Calculated properties

At the HSE06+D3 level, monoclinic Li2In2SiS6 (Cc) shows a volume of 20.7 Å³ per atom. Experiment gives Li2In2SiS6 (Cc) a volume of 21.87 Å³/atom (296 K, diffraction).

At the r2SCAN+rVV10, corrected for spin-orbit coupling level, cotunnite (PbCl2) (Pnma) shows a theoretical least direct gap of 3.70 eV. Experimentally, it has a band gap of 4.88 eV (orthorhombic, 298 K).

According to r2SCANh, Rh2O3 (R-3c) has a theoretical least direct gap of 2.20 eV. Measurements on Rh2O3 (III, Pbca) find a band gap of 1.2 eV.

According to PBEsol-1/2, cubic LiH (lithium hydride) (Fm-3m) (on the r2SCAN structure) has a theoretical least direct gap of 6.02 eV.

According to r2SCAN, triclinic Ti4O7 (tetratitanium heptoxide) (P-1) has a spin moment of Ti of 0.36 μB.

At the rVV10 level, griceite (lithium fluoride) shows a bulk modulus of 74 GPa. In the lab, LiF (Fm-3m) shows a bulk modulus of 69.58 GPa (rock salt, 295 K, adiabatic, Hill average from single-crystal constants, ultrasonic pulse).

According to r2SCANh, Gd4GaSbS9 (Aea2) has a spin moment of Gd of 7.00 μB.

At the HSEsol level, PbO-type iron telluride shows a theoretical least direct gap of 1.59 eV.